Calculated properties

[rigid-ion Morse (force field)] α-quartz GeO2 (space group P3221): mean atomic volume = 16.6 Å³/atom; vs experiment: volume 13.54 Å³/atom (298 K, diffraction)
[PBE] IrCu₂ (space group P3̄m1, #164), -1.5% biaxial strain in the (0001) plane: mean atomic volume = 12.8 Å³/atom
[MACE-MPA-0 (machine-learned potential)] rutile hafnium(IV) oxide: mean atomic volume = 12.7 Å³/atom; vs experiment: HfO2 (P21/c): volume 11.53 Å³/atom (diffraction)
[SCAN] CdAl₂Te₄ (space group Fd3̄m, #227): mean atomic volume = 29.2 Å³/atom
[r2SCAN] ZrTiN₂ (space group R3̄m, #166): mean atomic volume = 10.8 Å³/atom
[rev-vdW-DF2] Pb₃C₂Ge (space group P3m1, #156): mean atomic volume = 22.9 Å³/atom
[PBE] Na₂KSe₃ (space group Amm2, #38): mean atomic volume = 29.8 Å³/atom
[MACE-MPA-0 (machine-learned potential)] GdH3O3 (space group P63/m), +1% biaxial strain in the (0001) plane: mean atomic volume = 9.3 Å³/atom; vs experiment: unstrained GdH3O3 (P63/m): volume 9.00 Å³/atom (diffraction)
[r2SCAN] Ta₄GaTe₄Se₄ (space group F4̄3m, #216): mean atomic volume = 25.3 Å³/atom; vs experiment: volume 24.51 Å³/atom (295 K, diffraction)
[PET-OMat-S (machine-learned potential)] Ag₂Se (disilver selenide) (space group P2₁/c, #14): mean atomic volume = 21.8 Å³/atom; vs experiment: Ag2Se (P212121): volume 19.86 Å³/atom (290 K, diffraction)
[PET-MAD-S 1.6 (machine-learned potential)] TeMoO6 (space group P4/mmm), at 7.5 GPa: mean atomic volume = 13.1 Å³/atom
[PBEsol] hexagonal diamond elemental silicon (space group P6₃/mmc, #194), +1.5% biaxial strain in the (0001) plane: mean atomic volume = 20.5 Å³/atom; vs experiment: unstrained Si (Fd-3m): volume 20.02 Å³/atom (298 K, diffraction)